Calculations on Al4 As1 Ga1 N4 (#119) (ε_[001] = +3%, uniaxial) with WC yield a calculated energy band gap of 0.00 eV.
With AM05, we obtain for Co9 Cr1 Sc2 (#123) (remark: doubtful) a magnetic moment per atom of 0.58 μ_B/atom.
Calculations on Br6 Hf1 Ru1 (#162) with DFT (LDA) yield a second-order elastic constant C33 of 70.39 GPa, a second-order elastic constant C44 of 8.78 GPa and a ν_VRH of 0.264.
In the lab, In2Te3 (defect zincblende, F-43m) shows a band gap of 1.12 eV. With TASK, we obtain for In₂Te₃ (indium(III) telluride) (#42) a calculated energy band gap of 0.39 eV.
With DFT-PBEsol, we obtain for Pt5 Si2 Y2 (#123) a ΔE_f of -1.12 eV per atom.
Calculations on YbH4P2 (I41/amd) with hybrid DFT (HSE06) yield an atomic volume of 16.4 Å^3/atom.
Calculations on Mg6 O8 Sn1 (#225) with DFT-PBEsol (remark: doubtful) yield a hole effective mass m_h* harmonically averaged over directions of 1.547 m_0.
With DFT-PBEsol, we obtain for Co1 Fe1 Ru4 Sc6 (#123) (uniaxially strained by +3% along [100], zero transverse strain) (remark: doubtful) a strain energy of 9.551 meV per atom.
With hybrid DFT (HSE06), we obtain for Al3 O2 S1 Sc9 (#164) a compression modulus of 100 GPa.
Calculations on Mg2GaBiO6 (R3) with DFT-PBEsol (remark: without LO-TO splitting) yield an ω_max(Γ) of 613 cm-1.
With GLLB-SC, we obtain for Cs2 Sc1 Se4 Y1 (#164) a calculated direct band gap of 3.888 eV.
Calculations on ordered GeS₀.₅Se₀.₅ (#31) (ε_biax = +1.6% in the (010) plane) with r²SCAN+rVV10 yield an atomic volume of 22.9 Å^3/atom.
With DFT (r2SCAN), we obtain for As2 Au1 Ba2 Cu1 (#187) (P = 4 GPa) an atomic volume of 24.9 Å^3/atom.
Calculations on SnZnSSe (P3m1) (+2% biaxial strain in the (0001) plane) with GW (G0W0@PBEsol) yield a calculated direct band gap of 1.249 eV.
Measurements on unstrained BaZrO3 (Pm-3m) find a Poisson's ratio of 0.31 and a Debye temperature of 544 K (from elastic constants, ultrasonic pulse echo). Calculations on BaZrO₃ (barium zirconate) (#148) (using the SrZrO₃ cell parameters) with DFT (r2SCAN) yield a second-order elastic constant C44 of 42.44 GPa, a ν_VRH of 0.338, a longitudinal wave velocity of the polycrystalline aggregate of 5.634 km s⁻¹, an aggregate shear-wave velocity V_S of 2.787 km s⁻¹ and an elastic-constant Debye temperature T_D of 377.3 K.
Calculations on Mn4 Ti5 W1 (#123) (P = 8 GPa) with DFT (r2SCAN) yield an atomic volume of 13.1 Å^3/atom.